According to LAK, K$_{2}$Ca(CO$_{3}$)$_{2}$ (space group R$\bar{3}$m, no. 166) has a heat of formation of -2.2 eV/atom.
At the BEEF-vdW level, titanite-type CaSi$_{2}$O$_{5}$ (space group C2/c, no. 15) shows an aggregate shear modulus of 74.1 GPa, a polycrystalline Young's modulus E of 192 GPa, an isotropic transverse contraction ratio of 0.300, a C11 of 239 GPa, a C12 of 81.2 GPa and a C13 of 82.2 GPa.
According to DFT-LDA, H4B2O4 (space group P21/c) has a volume per atom of 8 Å3/atom. Experimentally, it has a volume of 8.98 Å³/atom (273 K, diffraction).
According to r2SCANh, half-Heusler MnNiSb has a Mn spin magnetic moment m$_{s}$ of 4.05 μ_B and a Ni spin magnetic moment m$_{s}$ of 0.10 μ_B. As measured, it has an ordered moment of 3.79 μB (for Mn, 15 K, polarized neutron scattering) and an ordered moment of 0.19 μB (for Ni, 15 K, polarized neutron scattering).